DFT results

[PBE] InNa3Se2 (Pmmm), at 2 GPa (remark: doubtful: the k-mesh, or the interpolation on it, may be too coarse): atomic volume = 29.4 Å3/atom
[PBEsol] kalsilite (AlKSiO₄) (P6₃), (0001)-plane biaxial strain: +1%: wavenumber of the lowest-lying optical phonon at the Brillouin zone centre (negative if imaginary) = 52.95 cm^-1, one-third of the trace of the high-frequency dielectric tensor = 2.462, static refractive index n(0) averaged over directions = 1.569, Δn (ne − no) = -0.008; vs lab value: unstrained AlKSiO4 (kalsilite, P63): refractive index 1.542 (at 589 nm), size of the birefringence 0.005 (at 589 nm)
[PBE+D3(BJ)] ordered Ge₀.₅Sn₀.₅I₂, 2D sheet, -0.75% in-plane biaxial strain: E_vac − E_VBM = 5.78 eV
[MACE-MPA-0 (machine-learned potential)] orthorhombic intermetallic Fe₂CoPd (Amm2): wavenumber of the lowest-lying optical phonon at the Brillouin zone centre (negative if imaginary) = 97.53 cm^-1
[r2SCAN] tetragonal HgAu₂SiTe₄ (I-42m): theoretical Eg = 0.00 eV
[PBE] tetragonal intermetallic La₂CoIn₅Ga₅ (I-4m2), (100)-plane biaxial strain: -0.5%: electronic density of states near the Fermi level (within about 0.4 eV) = 0.389 states/eV per atom, ΔE vs. the undeformed cell = 0.252 meV per atom, mean in-plane stress (negative in compression) = -0.363 GPa
[r2SCAN] tetragonal ordered W₀.₅Mo₀.₅Se₃ (P4/mmm): volumetric mass density = 5.260 g/cm³, avg. NN distance rNN = 2.454 Å, a-axis lattice constant = 4.916 Å, lattice constant c = 9.845 Å, mean bond length between the Se site and its 2 nearest neighbours = 2.459 Å
[MACE-MPA-0 (machine-learned potential)] monoclinic In₃PAsN (Pm): wavenumber of the lowest-lying optical phonon at the Brillouin zone centre (negative if imaginary) = 46.08 cm^-1
[PBE+U] orthorhombic sodium strontium iron oxide NaSr₂Fe₃O₆ (Fmmm): maximum spin magnetic moment on a single atom = 3.680 μ_B
[PBEsol] rhombohedral GeS (germanium(II) sulfide) (R3m): theoretical minimum vertical band gap = 0.280 eV; vs lab value: GeS (Pnma): smallest direct gap 1.6 eV (single crystal, room-temperature absorption)
[PBEsol] orthorhombic barium metatitanate, uniaxial [001] strain of -1.5%: ΔE vs. the undeformed cell = 1.871 meV per atom, uniaxial stress (tension positive) = -2.935 GPa
[r2SCAN] rhombohedral ordered SnS₀.₇₅Te₀.₂₅ (R-3m): volumetric mass density = 5.513 g/cm³, avg. NN distance rNN = 2.948 Å, a-axis lattice constant = 4.215 Å, lattice constant c = 41.02 Å, mean bond length between the Sn site and its 6 nearest neighbours = 2.977 Å
[HSEsol] monoclinic ordered Zr₀.₂₅Ti₀.₇₅O₂ (P2): theoretical Eg = 4.36 eV
[PBE] tetragonal chromium phosphide Cr₃P (I-4), (001)-plane biaxial strain: +1% (remark: doubtful: the average over energy may be far from the value at the Fermi level itself, and can even change the other way): electronic density of states near the Fermi level (within about 0.4 eV) = 1.007 states/eV per atom
[LAK] RuVO4 (P21/c), on the lattice of RuNbO4: net magnetization = 0.50 μ_B/atom
[PBEsol] rhombohedral lead cadmium sulfide PbCdS₂ (R-3m): atomic volume = 22.6 Å3/atom
[PET-OMat-S (machine-learned potential)] ScBi2FeO6 (R3), +1.5% uniaxial strain along [0001] (remark: not the ground state): wavenumber of the lowest-lying optical phonon at the Brillouin zone centre (negative if imaginary) = 79.03 cm^-1
[rev-vdW-DF2] h-BN (P63/mmc), +3% biaxial strain in the (0001) plane, other dimensions held: avg. NN distance rNN = 1.493 Å, shortest center-to-vertex distance in the B coordination polyhedron = 1.493 Å, maximum first-shell bond length around boron = 1.493 Å
[PBEsol] rock-salt scandium monosulphide (Fm-3m): E_form = -1.99 eV atom⁻¹; vs lab value: formation enthalpy -413 kJ/mol (powder, 298 K, mass-loss Knudsen effusion)
[LDA] monoclinic CdSnO₃ (cadmium metastannate) (C2/m), (010)-plane biaxial strain: -1%: ΔE vs. the undeformed cell = 1.667 meV per atom, mean in-plane stress (negative in compression) = -1.998 GPa
[HSE06@PBE] monoclinic bismuth gallium oxide BiGaO₃ (C2/m): theoretical Eg = 3.07 eV
[PET-OMAD-S (machine-learned potential)] monoclinic Na₃HF₂ (C2/m), uniaxial [100] strain of -1.6%: ΔE vs. the undeformed cell = 0.738 meV per atom, uniaxial stress (tension positive) = -1.174 GPa
[PBEsol] orthorhombic Pb₄C₃Ge (Amm2): E_form = 1.29 eV atom⁻¹
[rigid-ion Morse (force field)] SnGeSi2O8 (Pm), +1% biaxial strain in the (010) plane: atomic volume = 9.6 Å3/atom